Calculated properties

[DFT-r2SCAN] Fe3O5 (iron oxide) (Cmcm, orthorhombic): largest local moment = 3.68 Bohr magnetons, magnetic polarization J = 0.00 T, energy by which FM order is favored over the best competing order = -253 meV per magnetic atom
[r²SCAN+rVV10] La-Sn compound La3Sn (Pm-3m, cubic) (remark: the magnetic order is undecided): largest local moment = 0.13 Bohr magnetons, magnetic polarization J = 0.06 T, Fermi-level spin polarization magnitude = 8 %, energy by which FM order is favored over the best competing order = 1 meV per magnetic atom
[r²SCAN+U] Nb2V4O9 (niobium vanadium oxide) (P-3c1, trigonal): largest local moment = 1.93 Bohr magnetons, magnetic polarization J = 0.00 T, energy by which FM order is favored over the best competing order = -241 meV per magnetic atom
[r²SCAN+U] BiMnGeO5 (Pbam, orthorhombic): largest local moment = 3.31 Bohr magnetons, magnetic polarization J = 0.00 T, energy by which FM order is favored over the best competing order = -49.3 meV per magnetic atom
[r²SCAN+rVV10] MoF3 (molybdenum fluoride) (C2/m, monoclinic): largest local moment = 1.13 Bohr magnetons, magnetic polarization J = 0.00 T, energy by which FM order is favored over the best competing order = -129.5 meV per magnetic atom; vs experimental value: MoF3 (distorted ReO3 type, R-3c): ordered moment 3 μB (for Mo)
[DFT-r2SCAN] FeNi2Pt (Cmcm): largest local moment = 3.31 Bohr magnetons, magnetic polarization J = 1.25 T, Fermi-level spin polarization magnitude = 54 %, energy by which FM order is favored over the best competing order = 78 meV per magnetic atom
[DFT-r2SCAN] Mn-Fe-Co-Ga compound Mn3Fe4Co8Ga (Pm-3m, cubic): largest local moment = 3.19 Bohr magnetons, magnetic polarization J = 2.06 T, Fermi-level spin polarization magnitude = 10 %, energy by which FM order is favored over the best competing order = 248 meV per magnetic atom
[DFT-r2SCAN] LiNi4O5 (lithium nickel oxide) (C2/m, monoclinic) (remark: the magnetic order is undecided): largest local moment = 1.60 Bohr magnetons, magnetic polarization J = 0.13 T, Fermi-level spin polarization magnitude = 75 %, energy by which FM order is favored over the best competing order = -110 meV per magnetic atom
[DFT-r2SCAN] Fe-Ni compound FeNi2 (Immm, orthorhombic): largest local moment = 3.03 Bohr magnetons, magnetic polarization J = 1.50 T, Fermi-level spin polarization magnitude = 55 %, energy by which FM order is favored over the best competing order = 61 meV per magnetic atom; vs experimental value: FeNi2 (alloy, Fm-3m): saturation moment per atom 1.444 μB (2 K, SQUID)
[r²SCAN+U] SrV2O4 (strontium vanadium oxide) (P21/c, monoclinic): largest local moment = 1.52 Bohr magnetons, magnetic polarization J = 0.00 T, energy by which FM order is favored over the best competing order = -8 meV per magnetic atom
[DFT-r2SCAN] Fe2Co7Al2B8 (iron cobalt aluminum boride) (Immm, orthorhombic): largest local moment = 1.90 Bohr magnetons, magnetic polarization J = 0.00 T, Fermi-level spin polarization magnitude = 0.00 %, energy by which FM order is favored over the best competing order = -22 meV per magnetic atom
[r²SCAN+U] NbMoO4 (niobium molybdenum oxide) (P2/c, monoclinic): largest local moment = 1.74 Bohr magnetons, magnetic polarization J = 0.00 T, energy by which FM order is favored over the best competing order = -62 meV per magnetic atom
[DFT-r2SCAN] MnFePt2 (Pmmm): largest local moment = 3.97 Bohr magnetons, magnetic polarization J = 0.00 T, Fermi-level spin polarization magnitude = 0.00 %, energy by which FM order is favored over the best competing order = -133 meV per magnetic atom
[DFT-r2SCAN] Mg2MnTi3O8 (magnesium manganese titanium oxide) (R-3m, rhombohedral): largest local moment = 4.11 Bohr magnetons, magnetic polarization J = 0.23 T, Fermi-level spin polarization magnitude = 100 %, energy by which FM order is favored over the best competing order = -14 meV per magnetic atom
[DFT-r2SCAN] TiC8 (titanium carbide) (P6/mmm, hexagonal): largest local moment = 1.11 Bohr magnetons, magnetic polarization J = 0.00 T, Fermi-level spin polarization magnitude = 0.00 %, energy by which FM order is favored over the best competing order = -26 meV per magnetic atom
[DFT-r2SCAN] V3NiB5 (vanadium nickel boride) (Cmcm, orthorhombic) (remark: the magnetic order is undecided): largest local moment = 0.15 Bohr magnetons, magnetic polarization J = 0.03 T, Fermi-level spin polarization magnitude = 14 %, energy by which FM order is favored over the best competing order = -0.2 meV per magnetic atom